First-principles data

DFT-r2SCAN predicts that MgGd2O2Se2 (space group R-3m) has an average volume per atom of 18.7 Å3/atom.
DFT-r2SCAN predicts that PtIrBa2Si2 (space group P2_1) has an average volume per atom of 24.7 Å3/atom.
DFT-r2SCAN predicts that Nb2S3 (space group P-31m) has an average volume per atom of 18.2 Å3/atom.
HSEsol predicts that Ag2S (space group Cmcm) has an average volume per atom of 20.4 Å3/atom. When Ag2S (P21/c) is measured, the volume is 18.90 Å³/atom (diffraction).
DFT-r2SCAN gives Pd35Hf7Te12 (space group C2/m) an average volume per atom of 21.0 Å3/atom.
DFT-PBEsol gives Sr2ZnO3 (space group Immm) an average volume per atom of 14.7 Å3/atom.
DFT-r2SCAN predicts that GaCu22Ca6 (space group Fm-3m) has an average volume per atom of 15.5 Å3/atom.
DFT-r2SCAN predicts that Hf3ScCaN5 (space group R3m) has an average volume per atom of 12.1 Å3/atom.